Calculated properties

Compound; Space group; System; Method; Remark; Result; lab value
B33 HfNi; Cmcm; -; GGA-PBEsol; -; volume 15.6 Å³/atom; -
VPd2Ni2; C2/m; -; HSE06 hybrid DFT; -; formation energy -0.10 eV/atom; -
Cs1 Li1 Se2 Zn1; I-4m2; -; GGA-PBEsol; -; static dielectric constant 10.2; -
O2 Te1; C2; 3 GPa; HSE06 hybrid DFT; -; calculated smallest direct gap 4.213 eV; O2 Te1 (alpha-O2 Te1 (paratellurite), P41212) at ambient pressure: smallest direct gap 3.79 eV (powder, diffuse reflectance spectroscopy)
Ga3 In2 P3 Se1 Te2; Pmm2; -; HISS; -; calculated band gap 1.40 eV; -
TaVCu6Zn4; I4/mmm; at 20 GPa; AM05; -; density of states within about 0.4 eV of the Fermi level 0.448 states/eV per atom; -
P1 Rb1 Sn1; R3m; -; HSE12; doubtful; electron effective mass 0.34 m_e; -
K2 Li2 O4 Pt1; C2/m; uniaxial strain ∥ [001]: +1%, transverse dimensions constant; GGA-PBEsol; -; lowest optical phonon at the zone centre (negative if imaginary) 82.13 cm⁻¹; -
InGa2P2As; I-4m2; at 0.5 GPa; PET-MAD-S 1.6 (machine-learned potential); -; "lowest optical phonon at the zone centre (negative if imaginary) 73.41 cm⁻¹; mean lattice thermal conductivity at 300 K 31.50 W/(m K); lattice thermal conductivity across the c axis at 300 K 34.34 W/(m K); mean lattice thermal conductivity at 300 K with a single isotope of each element 32.12 W/(m K)"; -
Al1 Co1 Ir1 Zr1; F-43m; +2.4% biaxial strain parallel to (001), zero out-of-plane strain; HSE06 hybrid DFT; -; calculated band gap 0.00 eV; -
Mo1 N1; P63/mmc; -; AM05; -; density of states within about 0.2 eV of the Fermi level 0.372 states/eV per atom; -
Cd1 Cs1 Li1 O2; C2/m; -; r2SCAN+D3(BJ)-ATM; -; electron effective mass 0.35 m_e; -
Al1 Pt2 Sr1 Ti1; I-4m2; -; r2SCAN meta-GGA; -; "lattice constant a 4.199 Å; lattice constant c 11.48 Å; density 9.069 g/cm³; mean distance to the nearest neighbour 2.713 Å"; -
AgBiO3; C2/m; -; SevenNet-0 (machine-learned potential); -; volume 16.5 Å³/atom; AgBiO3 (R-3): volume 14.81 Å³/atom (diffraction)
N2 Na1 Ta1; R-3m; -; r2SCAN meta-GGA; -; "lattice constant a 3.124 Å; lattice constant c 16.88 Å; density 8.098 g/cm³; mean distance to the nearest neighbour 2.205 Å; shortest distance from Ta to its first shell of neighbours 2.108 Å; longest distance from Ta to its first shell of neighbours 2.108 Å"; a = 3.13, c = 17.013 Å (293 K, powder X-ray diffraction)
orthorhombic SrCuO2; -; (010) plane strained biaxially by -1%; optPBE-vdW; doubtful: a missing or small moment may come from starting with too little spin, or none; density of states within about 0.2 eV of the Fermi level 0.184 states/eV per atom; -